* In₄Co₃FeTi₈ [P1, triclinic]: HSE06 calculated VBM–CBM gap 0.0 eV
* LiO [Pnma, orthorhombic]: SevenNet-l3i5 (machine-learned potential) E_f -1.4 eV/atom; vs expt.: Li2O2 (P63/mmc): formation enthalpy = -634.3 kJ/mol (298.15 K)
* Ti₂CoSe₄(110) surface [C2/m, monoclinic], film thickness 10.0 Å: PBEsol net spin moment 0.1 μB/atom
* TaNbRu5Co [P4/mmm], neutral Ru vacancy (next to 4 Nb and 8 Ru), 32-atom cell: r2SCAN+rVV10+SOC D(E) averaged from about 0.4 eV below to about 0.4 eV above EF 1.037 states/eV per atom
* NbAlSc₂O₇(010) surface [Cm, monoclinic], film thickness 4.4 Å: HSE06 surface energy γ 1.4 J/m2
* SrVZnF6 [P312], (11-20) surface, 5.4 Å film: r²SCAN ionisation energy 3.9 eV
* ordered Cs₀.₅Rb₀.₅ZnP(112̄0) surface [P3̄m1, trigonal], film thickness 10.2 Å: HLE16 calculated VBM–CBM gap 1.9 eV
* CaNiGa4 [Pmma]: PBEsol ΘD (elastic) 328.9 K
* tetragonal ReFeSr₂O₆(100) surface, film thickness 5.5 Å: r²SCAN surface energy γ 1.1 J/m2
* SnAg₂Pd₃ [P2/m, monoclinic], Pt at the Pd position (next to 6 Ag, 4 Pd and 2 Sn), on 1 of 12 sublattice sites: PBEsol substitutional energy 0.2 eV
* In₂SrO₄ [Fd3̄m, cubic]: r²SCAN volume 15 Å³/atom; vs expt.: In2SrO4 (Pnma): volume = 13.10 Å³/atom (diffraction)
* Zn₃Se₂Te [P3m1, trigonal]: r²SCAN lattice parameter along the a axis 4.119 Å, c-axis length 10.07 Å
* ZnAg₄Ca₅ [P4/mmm, tetragonal]: r²SCAN lattice parameter along the a axis 3.696 Å, c-axis length 18.22 Å, density 4.652 g/cm³, average distance from each atom to its closest neighbor 3.181 Å, shortest interatomic distance 3.177 Å
* Al [I4/mmm, tetragonal]: AM05 D(E) averaged from about 0.2 eV below to about 0.2 eV above EF 0.404 states/eV per atom, Fermi velocity averaged over the Fermi surface 14.58 10⁵ m/s
* RuIrMo₆Nb₈ [Fmmm, orthorhombic]: MS1 D(E) averaged from about 0.4 eV below to about 0.4 eV above EF 0.576 states/eV per atom
* Zr₄BTe₄ [C2/m, monoclinic]: LDA D(E) averaged from about 0.4 eV below to about 0.4 eV above EF 0.378 states/eV per atom
* Zr₂Si [I4/mcm, tetragonal], Cr at the Si position, on 1 of 8 sublattice sites: BEEF-vdW D(E) averaged from about 0.4 eV below to about 0.4 eV above EF 0.850 states/eV per atom
* Sn₂AgPdLa(100) surface [P4/nmm, tetragonal], film thickness 9.1 Å: HSE06 calculated VBM–CBM gap 0.0 eV
* Nb2CoAl3, (10-10) film, about 13 Å thick (on the ordered crystal's own axes): optB88-vdW WF 4.3 eV
* rhombohedral BiFeO3 [R3c], Te substituting for Bi, 1 in 6: DSH calculated largest energy gap near the Fermi level 1.750 eV, calculated energy gap between occupied and unoccupied states 1.455 eV, total spin magnetic moment of the cell 1 Bohr magnetons, maximum site-projected spin moment 4.333 Bohr magnetons
* ordered W₀.₇₅Mo₀.₂₅ [P4/mmm, tetragonal], neutral O at an interstitial site, calculated in a cell of 32 atoms: vdW-DF3-opt2 D(E) averaged from about 0.4 eV below to about 0.4 eV above EF 0.548 states/eV per atom
* CrLaAs₂(112̄0) surface [R3̄m, rhombohedral], film thickness 4.0 Å: PBEsol WF 3.5 eV
* ordered BeSiAs₁.₅P₀.₅ [C2, monoclinic]: PBEsol hole effective mass (harmonic mean over directions) 0.254 mₑ, arithmetic mean of the Voigt and Reuss shear moduli 60.65 GPa, Young's modulus E in the Hill approximation 147.3 GPa, Γ-point frequency of the computational cell's topmost phonon branch 575.6 1/cm, formation energy referenced to the I4̄2d phases of BeSiP₂ and BeSiAs₂ 3.519 meV/atom, Poisson's ratio from the Hill-averaged bulk and shear moduli 0.214
* Al2NP [Cm], (010) surface, 3.5 Å film: HISS EA 2.8 eV
* Sn₂Al₃FeY₃ [P6̄2m, hexagonal]: r²SCAN lattice parameter along the a axis 7.228 Å, c-axis length 4.285 Å, density 5.488 g/cm³, average distance from each atom to its closest neighbor 2.751 Å, shortest interatomic distance 2.640 Å
* Ba₂Ca₂PBiO [I4mm, tetragonal], neutral P vacancy, calculated in a cell of 35 atoms: vdW-DF2 calculated energy gap between occupied and unoccupied states 0.000 eV
* Hf2Sn2S3Se5 [P3m1], Br substituting for Se (site 3 of 5), 1 in 15: DD-PBE0 calculated energy gap between occupied and unoccupied states 0.000 eV
* Bi₂ScSeS₃Cl [Cm, monoclinic]: PBEsol electron band mass 0.25 mₑ
* SnRh₂Fe(100) surface [I4/mmm, tetragonal], film thickness 8.2 Å: r²SCAN WF 4.5 eV
* In₃GdYb₂ [P3̄m1, trigonal]: LDA (remark: doubtful: it includes the strain energy of another functional's geometry) formation energy referenced to the Pm3̄m phases of YbIn and GdIn 3.863 meV/atom
* InSb-IV [Cmcm], Se substituting for Sb (6-fold site), 1 in 12: PBEsol substitutional energy -0.8 eV
* Ca2Pd7GaP3 [I-4m2], neutral Ca-on-Pd antisite (site 3 of 4), 26-atom cell, from the pure elements: r²SCAN energy of formation 0.5 eV